DFT results

(310)-oriented Nb₅W₄ surface in I4/mmm / DFT (r2SCAN) / E_vac − E_F 3.76 eV
orthorhombic CaTiO₃ / r2SCAN, with faces that a learned potential relaxed and DFT didn't / 5 nm particle formation energy from slabs optimized with a machine learning potential rather than DFT -3.345 eV atom⁻¹
BiGa24Al7N32 in P1 / evGW0 / theoretical band gap E_g 2.45 eV
O3-type NaCrS₂ in R3̄m / r2SCAN+rVV10 / D_calc 3.27 g/cc / energy above the lowest-energy combination of other phases -110 meV/atom / energy of cohesion 4.04 eV atom⁻¹ [experiment: density 3.3 g/cm³ (caswellsilverite, calculated from cell, X-ray)]
Tl₁₆Hg₇WTe₁₆ in Cm / r2SCAN+rVV10 / G 6 GPa / Young's modulus 17 GPa
GeSiS4 in I-4, interstitial O / SCAN / binding energy E_b of one inserted O atom 1.00 eV / lattice volume expansion due to a single oxygen interstitial 19.6 Å³ / change in total cell magnetisation on addition of one oxygen atom 0.00 Bohr magnetons
(101)-oriented LuAg₁₆B₁₅Se₃₂ surface in I4̄ / DFT (r2SCAN) (remark: perhaps lowered by a distortion) / specific surface energy 0.21 J/m^2
1T-TiTe₂ in P3̄m1 / optB88-vdW / V/N 27.5 Å³ per atom [experiment: volume 26.76 Å³/atom (diffraction)]
Ti₄TaIr₃ in Im3̄m / DFT (r2SCAN) / E_form -0.78 eV atom⁻¹
Zr₃AlO in Cmcm / DFT (r2SCAN) / E_form -1.42 eV atom⁻¹
AlB2-type CaGa₂ / DFT (r2SCAN) (remark: with most of the surface rearranged) / elongation of the Wulff polyhedron 1 / flatness of the Wulff polyhedron 1.12 / relative area of the most exposed facet family in the Wulff construction 85 % / average surface energy of the equilibrium crystal shape 0.87 J/m^2 / formation energy ΔE_f for a 5 nm crystallite -0.418 eV atom⁻¹ / sphericity Ψ of the equilibrium particle shape 0.92
HfMnSi₂ in Pbam, no spin / DFT (r2SCAN) / E_form -0.55 eV atom⁻¹